Simulation summary

Compound & Space group & System & Method & Remark & Result & experiment \\
\hline
intermetallic Ti8Ta & I4/mmm, tetragonal & - & MACE-MPA-0 (machine-learned potential) & doubtful: it relaxed to a cell whose proportions differ from the given one's by over 8% & formation energy 0.07 eV/atom & - \\
LiBaAlF6 (lithium barium aluminum fluoride) & P312, trigonal & - & DFT (PBEsol) & - & V/N 13.9 Å³/atom & LiBaAlF6 (P21/c): volume 12.84 Å³/atom (296 K, diffraction) \\
intermetallic ScV2 (110) surface & I4/mmm, tetragonal & 4.5 Å film & DFT-LDA & - & work function Φ 2.85 eV & - \\
Ni4Yb2AsP3 & Amm2, orthorhombic & - & hybrid DFT (HSE06) & - & mean density of states in a window of roughly ±0.4 eV centred on EF 0.347 states/eV per atom; energy relative to the composition-weighted average of YbNi2P2 and YbNi2As2 in their I4/mmm forms 4.351 meV/atom & - \\
NbNO & C2/m & - & DFT (r2SCAN) & - & theoretical VBM–CBM gap 1.99 eV & NbNO (P21/c): band gap 2.1 eV (film) \\
PbCd2Se3 (lead cadmium selenide) & C2/c, monoclinic & neutral vacancy on the selenium sublattice (V_Se) (site 2 of 2), 36-atom cell, from the pure elements & DFT (PBEsol) & doubtful & E_form 2.02 eV & - \\
intermetallic IrPt2 (10-10) surface & P-3m1, trigonal & 21.5 Å film & MS0 & doubtful: it includes the strain energy of another functional's geometry & surface energy per unit area 2.29 J/m2 & - \\
Ru4SbAs3S4 & P1, triclinic & - & hybrid DFT (HSE06) & - & V/N 16.5 Å³/atom & - \\
Ge9Si & I-4, tetragonal & - & hybrid DFT (HSE06) & - & theoretical max. energy gap near EF 0.882 eV; theoretical HOMO-LUMO gap 0.882 eV & - \\
BaScCuSe3 (barium scandium copper selenide) & P2_1/m, monoclinic & (010) surface, 8.0 Å film & r2SCAN+D3(BJ)+SOC & doubtful: it includes the strain energy of another functional's geometry & surface energy per unit area 0.73 J/m2 & - \\
ScHf2NbO8 (scandium hafnium niobium oxide) & C2, monoclinic & nitrogen-for-oxygen substitution (N_O) (4-fold site), 1 in 16 & DFT-LDA & doubtful: it includes the strain energy of another functional's geometry & energy of substitution 5.02 eV & - \\
Ti4W & P21/m & (010) surface, 6.9 Å film & r2SCAN+SOC & - & work function Φ 4.46 eV & - \\
intermetallic RuCo6 & R-3m, rhombohedral & - & DFT (r2SCAN) & - & mean density of states in a window of roughly ±0.4 eV centred on EF 0.828 states/eV per atom; spin polarisation near the Fermi level -44.02 %; highest spin magnetic moment among all atomic sites 1.999 Bohr magnetons & - \\
α-Zr2N2S & - & - & DFT (r2SCAN) & - & V/N 14.6 Å³/atom & volume 14.43 Å³/atom (diffraction) \\
Ga7NP2As4 & P1 & - & hybrid DFT (HSE06) & - & theoretical max. energy gap near EF 0.932 eV; theoretical HOMO-LUMO gap 0.932 eV & - \\
MoSi2-type PdTi2 & - & magnesium-for-palladium substitution (Mg_Pd), 1 in 9 & r2SCAN+SOC & doubtful & energy of substitution 1.94 eV & - \\
Ti2RhNiSb2 (titanium rhodium nickel antimonide) & R3m, rhombohedral & phosphorus-for-antimony substitution (P_Sb) (next to 3 Ni, 1 Rh and 6 Ti), 1 in 8 & DFT (r2SCAN) & - & unit-cell parameter a 4.217 Å; c-axis length 20.76 Å; mean dopant-site bond length (CN = 10) 2.684 Å; lattice volume change on a per-atom basis -2.054 % & - \\
Sn2Cs2Cl5I & Amm2, orthorhombic & - & hybrid DFT (HSE06) & - & theoretical max. energy gap near EF 2.045 eV; theoretical HOMO-LUMO gap 2.045 eV & - \\
BaMnN3 & Cmcm & (100) surface, 8.3 Å film & BEEF-vdW & - & work function Φ 3.97 eV & - \\
FrRbMnF6 & F-43m & (110) surface, 12.5 Å film & DFT (PBEsol) & - & ionization potential 6.68 eV & - \\
intermetallic TiPd2Zn & I4/mmm, tetragonal & - & DFT (PBEsol) & - & formation energy -0.64 eV/atom & - \\
Cs2ThI6 (cesium thorium iodide) & Fm-3m, cubic & - & PET-MAD-S 1.6 (machine-learned potential) & - & V/N 49.7 Å³/atom & - \\
BaZnIn3 & I4mm & neutral Ba vacancy, 25-atom cell, from the pure elements & PET-MAD-S 1.6 (machine-learned potential) & - & E_form 3.34 eV & - \\
intermetallic Ti2RuRh (110) surface & Fm-3m, cubic & 6.5 Å film & DFT (PBEsol) & - & work function Φ 4.52 eV & - \\
CaMnNiP2 (calcium manganese nickel phosphide) & I-4m2, tetragonal & - & PBEsol+SOC & - & mean density of states in a window of roughly ±0.2 eV centred on EF 0.622 states/eV per atom & - \\
MgCd2Hg2Te5 & Cm & Ga substituting for Hg (site 1 of 2), 1 in 6 & DFT (r2SCAN) & - & unit-cell parameter a 15.23 Å; length of lattice vector b 4.687 Å; c-axis length 11.26 Å; mean dopant-site bond length (CN = 4) 2.720 Å; lattice volume change on a per-atom basis -0.169 % & - \\
Ti2Nb3Ta2C7 & Cm & neutral Ta-on-Ti antisite (site 2 of 2), 42-atom cell, from the pure elements & r2SCAN+SOC & doubtful: it includes the strain energy of another functional's geometry & E_form 0.71 eV & - \\
intermetallic Zr5VRu4 (110) surface & P4/mmm, tetragonal & 9.1 Å film & N12 & doubtful & work function Φ 3.80 eV & - \\
PbCd3Se4 & Pm & - & MACE-MPA-0+D3(BJ) (machine-learned potential) & - & formation energy -0.49 eV/atom & - \\
ScAgTe2O8 & Cmmm & (010) surface, 7.1 Å film & DFT (r2SCAN) & - & average nearest-neighbor distance 1.973 Å; z_max − z_min of the slab's atomic positions 6.370 Å; minimum nearest-neighbour distance 1.889 Å & - \\
Sr3Al2Ge4 (strontium aluminum germanide) & C2/m, monoclinic & - & DFT (r2SCAN) & - & theoretical VBM–CBM gap 0.00 eV & - \\
Y3AlSe2 (yttrium aluminum selenide) & Immm, orthorhombic & (001) surface, 12.7 Å film & hybrid DFT (HSE06) & doubtful: it includes the strain energy of another functional's geometry & surface energy per unit area 1.00 J/m2 & - \\